{"formula": "orthorhombic intermetallic AuPb₄", "sg": "Ccce", "case": "orthorhombic Ccce starting geometry", "xc": "EAM (force field)", "volume [Å³/atom]": 30}
{"formula": "orthorhombic lead zirconium titanium oxide (Pb₂ZrTiO₆)", "sg": "Pmm2", "xc": "DFT (PBE)", "lowest optical phonon at the zone centre (negative if imaginary) [cm⁻¹]": 45.20}
{"formula": "orthorhombic In₃GaP₃Bi", "sg": "Pmm2", "xc": "PET-MAD-S 1.6 (machine-learned potential)", "bulk modulus [GPa]": 57}
{"formula": "orthorhombic PdPt₅GeSi₅", "sg": "Pmm2", "xc": "WC", "density of states within about 0.4 eV of the Fermi level [states/eV per atom]": 0.177}
{"formula": "vacancy-ordered double perovskite Cs2TeCl6", "sg": "Fm-3m", "case": "+2% biaxial strain in the (001) plane, other dimensions held", "xc": "GLLB-SC", "remark": "doubtful", "hole mass (harmonic mean over directions) [m_e]": 2.951}
{"formula": "trigonal Ge₂S₃Se", "sg": "P3m1", "xc": "PBE+D3(BJ)", "remark": "without LO-TO splitting", "top optical phonon [cm-1]": 392}
{"formula": "NbWS₂Se₂", "case": "sheet, in-plane strain: +0.75%, biaxial", "xc": "RPBE", "density of states within about 0.2 eV of the Fermi level [states/eV per atom]": 0.500}
{"formula": "trigonal intermetallic Ag₂InSn", "sg": "P3m1", "case": "ε_biax = +0.8% in the (0001) plane", "xc": "DFT (PBEsol)", "mean in-plane stress, positive in tension [GPa]": 0.852}
{"formula": "tetragonal Sr₂H₂ClBr", "sg": "P4mm", "case": "-1.6% axial strain in the [100] direction", "xc": "HSE06@PBE", "theoretical band gap [eV]": 5.1}
{"formula": "SiMoN2", "sg": "R-3m", "xc": "DFT (PBEsol)", "volume [Å³/atom]": 9}
{"formula": "trigonal intermetallic CaMg₂Bi₂", "sg": "P3̄m1", "xc": "r2SCAN meta-GGA", "remark": "without LO-TO splitting", "top optical phonon [cm-1]": 240}
{"formula": "hexagonal LaCl₃", "xc": "r2SCAN meta-GGA", "density [g/cm³]": 3.793, "mean distance to the nearest neighbour [Å]": 2.953, "lattice constant a [Å]": 7.530, "lattice constant c [Å]": 4.373, "mean distance from the Cl site to its 11 nearest neighbours [Å]": 3.300, "measured": "density 3.84 g/cm³ (anhydrous, given as relative density), a = 7.478, c = 4.375 Å"}
{"formula": "hexagonal intermetallic ZrCr₆GaSn₅", "sg": "P6̄m2", "xc": "DFT (PBE)", "net moment [μB/atom]": 0.0}
{"formula": "trigonal zirconium platinum selenide (ZrPtSe₄)", "sg": "P3̄m1", "xc": "PBE+D3(BJ)", "volume [Å³/atom]": 22}
{"formula": "tetragonal intermetallic FePdCo₂", "sg": "P4/mmm", "xc": "PET-OMat-S (machine-learned potential)", "elastic constant C44 [GPa]": 115.3, "Poisson's ratio (Hill average)": 0.303, "longitudinal speed of sound in a polycrystal [km/s]": 5.371, "transverse speed of sound in a polycrystal [km/s]": 2.856, "elastic Debye temperature [K]": 411.2}
{"formula": "cubic platinum nickel silicide (PtNiSi)", "sg": "F4̄3m", "case": "under 5 GPa", "xc": "DFT (PBEsol)", "volume [Å³/atom]": 14}